Computed values

| formula | symmetry | case | functional | remark | result | experiment |
|---|---|---|---|---|---|---|
| orthorhombic palladium disulfide | - | isolated sheet, number of layers: 2 | LDA | - | valence band maximum below the vacuum level 5.44 eV | - |
| PtSn2ZrSe8 | P2/m, monoclinic | isolated sheet, number of layers: 2 | PBE+D3(BJ) | - | conduction band minimum below the vacuum level 5.32 eV | - |
| 2-manganese tetraphosphide(010) surface | - | 5.4-Å-thick slab | PBEsol | doubtful | average nearest-neighbour interatomic distance 2.189 Å; film thickness (nucleus to nucleus) 3.586 Å; shortest nearest-neighbor distance 2.171 Å | - |
| zinc selenide | - | (110)-oriented film, ~12 Å thick | PBE+D3(BJ) | - | valence band maximum below the vacuum level 5.65 eV | - |
| CdSnSiGeO7 | P1 | - | PBE0@PBE | - | calculated bandgap 4.90 eV | - |
| WNbS2Se2 | Cm, monoclinic | - | PBE | doubtful: it includes the strain energy of another functional's geometry | heat of formation -0.80 eV per atom | - |
| zincblende gallium arsenide | - | point defect Sb_As, 1-in-16 replacement | PBEsol | - | calculated widest band gap in the vicinity of the Fermi level 0.332 eV; calculated highest occupied to lowest unoccupied eigenvalue gap 0.332 eV | undoped GaAs (zincblende, F-43m): band gap = 1.42 eV (300 K, spectroscopic ellipsometry) |
| beta-tungsten diphosphide(010) surface | - | 11.2-Å-thick slab | rev-vdW-DF2 | - | work function φ 5.08 eV | - |